1. C3MoTaTi2 in P-1, No. 2, +1% biaxial (010) strain at constant perpendicular cell length: r²SCAN mean nearest-neighbour distance 2.114 angstrom, min. C–1NN distance 2.099 angstrom, first-shell C bond distance (max.) 2.252 angstrom
2. AgCl6NaRu in P312, No. 149: r²SCAN magnetic moment 0.22 μ_B/atom
3. Hf2ZrMoN2 in Amm2: r²SCAN+rVV10 near-Fermi-level density of states (DOS, window half-width ≈ 0.2 eV) 0.442 states/eV per atom
4. ordered ZnS0.5Se0.25Te0.25 in Aem2, No. 39: PET-OMAD-S (machine-learned potential) volume 22.0 Å³/atom
5. hcp Ru in P63/mmc, -0.8% biaxial strain in the (0001) plane: r²SCAN near-Fermi-level density of states (DOS, window half-width ≈ 0.2 eV) 0.751 states/eV per atom, average vF 7.288 10⁵ m/s, strain-induced change in total energy 3.863 meV/atom, average in-plane stress (tensile positive) -5.760 GPa
6. low cristobalite (O2Si): rigid-ion Morse (force field) volume 13.3 Å³/atom [observed: volume = 14.40 Å³/atom (338 K, diffraction)]
7. HLiSe in Cc, No. 9: WC ΔEf -0.63 eV/atom
8. Co6NiSi2Sn2 in P3m1, No. 156, using the Co6NiGe2Si2 cell parameters: GGA-PBEsol magnetic moment 0.12 μ_B/atom
9. BeS4Te2Zn5 in R3, No. 146: SCAN theoretical E_gap 1.60 eV
10. stannite CdCu2GeSe4, +2.4% uniaxial strain parallel to [110]: r²SCAN0 theoretical Eg (direct) 1.572 eV [observed: unstrained CdCu2GeSe4 (tetragonal stannite, I-42m): band gap = 1.2 eV (single crystal, 300 K, optical absorption)]
11. As3Sc2Ti in I4/mmm, No. 139: r²SCAN cell length a 3.804 angstrom, c 16.08 angstrom, mass density 5.174 g cm⁻³, mean nearest-neighbour distance 2.649 angstrom
12. AlLaMgY in P4/nmm, No. 129: HSE03 near-Fermi-level density of states (DOS, window half-width ≈ 0.4 eV) 0.650 states/eV per atom
13. F6MnNa2 in P-31m, No. 162, ferromagnetically ordered: GGA-PBEsol maximum atom-resolved spin moment 2.489 μB
14. Sc3Si2Zn4 in P-62m, No. 189: PET-OMAD-S (machine-learned potential) ΔEf -0.62 eV/atom
15. C6H10Cl4N4Pt in P-1, No. 2, under 1 GPa: optB88-vdW (remark: doubtful) directionally averaged hole effective mass (harmonic mean) 4.537 m_e
16. UPd2Al3 in P6/mmm: LDA+SOC (remark: not the ground state) near-Fermi-level density of states (DOS, window half-width ≈ 0.2 eV) 1.285 states/eV per atom, maximum atom-resolved spin moment 1.318 μB, maximum absolute site-resolved orbital moment m_orb 2.326 μB [observed: ordered moment = 0.85 μB (hexagonal, for U)]
17. ordered GaTa0.5Nb0.5O4 in Cmmm, No. 65, under 6 GPa: GGA-PBEsol B0 238 GPa
18. CoMn4Ta5 in P4/mmm, No. 123: PBEsol+SOC near-Fermi-level density of states (DOS, window half-width ≈ 0.2 eV) 0.436 states/eV per atom, maximum atom-resolved spin moment 1.205 μB, maximum absolute site-resolved orbital moment m_orb 0.094 μB
19. ordered CaHf0.5Zr1.5Ir2 in C222, No. 21: TPSS theoretical E_gap 0.00 eV
20. Al4In2P3Sb3 in P-4m2, No. 115: HSE theoretical Eg (direct) 1.061 eV
21. Ni2CoAl3 in P3m1: GGA-PBEsol wavenumber of the lowest-lying optical phonon at the Brillouin zone centre (negative if imaginary) 78.23 cm^-1
22. AgBiFLa in P4/nmm, No. 129: HSE theoretical E_gap 0.30 eV
23. C4H8Cl2N8Zn in P21/c, at 6 GPa: rVV10 volume 9.5 Å³/atom [observed: C4H8Cl2N8Zn (P21/c) at ambient pressure: volume = 12.12 Å³/atom (293 K, diffraction)]
24. ordered Ca0.5Ba0.5PTe1.5Se1.5 in P1, No. 1: r²SCAN+D3(BJ) ΔEf -0.90 eV/atom